According to GFN1-xTB (tight binding), ordered Ge₀.₃₇₅Sn₀.₃₇₅Si₀.₂₅ in Cm, monoclinic (+1.5% biaxial strain in the (001) plane, other dimensions held) has an E(ε) − E(0) of 5.495 meV/atom and an average in-plane stress (σxx + σyy)/2 (tensile > 0) of 2.151 GPa.

Experimentally, CH4N2S (Pnma) at ambient pressure has a highest zone-centre phonon of 3377 cm⁻¹ (powder, FTIR transmission). According to r²SCAN+D3(BJ), thiourea (CH₄N₂S) in Pnma, orthorhombic (at 3 GPa) (remark: without LO-TO splitting) has an ω_max(Γ) of 3541 cm⁻¹.